First-principles data

DFT (PBE) run on cinnabar CdTe in P3_121 finished: volume = 32.2 Å³/atom; vs observed: CdTe (F-43m): volume 34.01 Å³/atom (diffraction)
WC run on PtPdSi in I-4m2 finished: calculated band gap = 0.00 eV
GLLB-SC run on AlGa3In2N6 in Cm, [100] axis strained uniaxially by +0.5% finished: mean electron mass = 0.16 m_e
optB88-vdW run on SnTaTe4 in P-6m2 finished: volume = 31.3 Å³/atom
TPSS run on ordered Sn0.5Ge0.5S in Pmn2_1 (remark: doubtful: it includes the strain energy of another functional's geometry) finished: energy of formation = -0.40 eV/atom
DFT (PBE) run on HfWO4 in Pc, -0.5% biaxial strain in the (001) plane finished: volume = 11.1 Å³/atom
AM05 run on β-TaNO in P21/c finished: calculated band gap = 1.82 eV; vs observed: band gap 2.37 eV (powder, optical)
MACE-MPA-0 (machine-learned potential) run on AlAsO4 in I-4 finished: volume = 17.6 Å³/atom; vs observed: AlAsO4 (P3121): volume 13.63 Å³/atom (293 K, diffraction)
DFT (PBE) run on AuAlO2 in R-3m finished: static permittivity = 12.7
DFT (PBEsol) run on CsErSe4 in P4/nbm, [001] axis strained uniaxially by -0.8% (remark: not the ground state) finished: volume = 28.0 Å³/atom
r2SCAN+rVV10 run on P2PtSe6Sn in C2, +1% strain along the [001] axis, no transverse cell relaxation finished: mean electron mass = 0.56 m_e
MACE-MPA-0 (machine-learned potential) run on CeO6Th2 in Immm, [001] axis strained uniaxially by +1.6% finished: volume = 14.5 Å³/atom